Computed values

1. Cs$_{3}$RbAg$_{2}$P$_{2}$ [Pm, monoclinic]: DFT (PBEsol) volume 32.5 Å³/atom
2. MgCdZnSe$_{3}$ [Imm2, orthorhombic]: AM05 volume 25.8 Å³/atom
3. Be$_{3}$HgTe$_{4}$ [P-43m, cubic]: DFT (PBEsol) volume 25.0 Å³/atom
4. Pt$_{2}$Cu$_{2}$AsPS$_{4}$ [Cm, monoclinic], external pressure of 8 GPa: DFT (PBEsol) volume 15.8 Å³/atom
5. Ge$_{3}$SbGaTe$_{6}$ [R3m, rhombohedral]: rVV10 volume 30.2 Å³/atom
6. Sn (elemental tin) [Cmcm, orthorhombic]: hybrid DFT (HSE06) volume 37.9 Å³/atom; vs expt.: Sn (I41/amd): volume = 27.05 Å³/atom (diffraction)
7. hexagonal barium dibromide [P-62m, hexagonal], -3% [1-100] uniaxial strain: DFT (LDA) volume 31.2 Å³/atom; vs expt.: unstrained BaBr2 (Pnma): volume = 33.90 Å³/atom (diffraction)
8. Y$_{2}$TaNbSi$_{2}$ [P-4m2, tetragonal]: OFR2 volume 20.3 Å³/atom
9. CsMgZn$_{3}$As$_{3}$ [Pmm2, orthorhombic]: optB88-vdW volume 24.8 Å³/atom
10. L21 YCu$_{2}$In: DFT (LDA) volume 16.8 Å³/atom; vs expt.: volume = 17.98 Å³/atom (diffraction)
11. CdZnAl$_{2}$In$_{2}$O$_{8}$ [Cm, monoclinic]: DFT (PBEsol) volume 11.7 Å³/atom
12. Ti$_{2}$AlN MAX phase: r2SCAN+D3(BJ) volume 12.9 Å³/atom
13. Tb$_{2}$MnCo$_{3}$Si$_{4}$ [C222, orthorhombic]: PET-OMat-S (machine-learned potential) volume 14.9 Å³/atom
14. Sc$_{3}$In$_{2}$Ga [P4/mmm, tetragonal]: PET-MAD-S 1.6 (machine-learned potential) volume 21.0 Å³/atom
15. YAgSSe [Cmm2, orthorhombic], +2.25% [010] uniaxial strain: PET-OMat-S (machine-learned potential) volume 23.6 Å³/atom
16. HfZn [P4/mmm, tetragonal]: r2SCAN+SOC volume 17.6 Å³/atom
17. Hf$_{2}$TiCN$_{2}$ [Imm2, orthorhombic]: DFT (r2SCAN) volume 11.3 Å³/atom
18. Fr$_{2}$LuAgBr$_{6}$ [Fm-3m, cubic], +0.75% [110] uniaxial strain: DFT (r2SCAN) volume 35.4 Å³/atom
19. CdGa$_{2}$HfO$_{6}$ [P-3m1, trigonal]: rVV10 volume 12.3 Å³/atom
20. CBrN [Pmmn, orthorhombic], external pressure of 8 GPa: HSE06+D3 volume 16.0 Å³/atom
21. BaMgCd [P-6m2]: DFT (PBEsol) volume 31.8 Å³/atom
22. Ta$_{3}$TiV$_{2}$Cu$_{2}$ [Pmm2, orthorhombic]: DFT (PBEsol) volume 14.9 Å³/atom
23. Nb2Ni4Al3Ge3 [I4/mmm]: r2SCAN+rVV10 volume 13.3 Å³/atom
24. CuAuSn [F-43m, cubic]: hybrid DFT (HSE06) volume 20.3 Å³/atom